When TiSnS4 [P3m1, trigonal] (+1% biaxial strain parallel to (0001)) is calculated with GW (G0W0 from PBE), the calculated E_g is 1.27 eV.
We ran DFT-LDA on Pu2C3-type La2C3 (ε_[111] = -1.5%, uniaxial) and found that its calculated E_g is 0.00 eV. In the lab, unstrained La2C3 (I-43d) shows a band gap of 0 eV (a metal, no gap).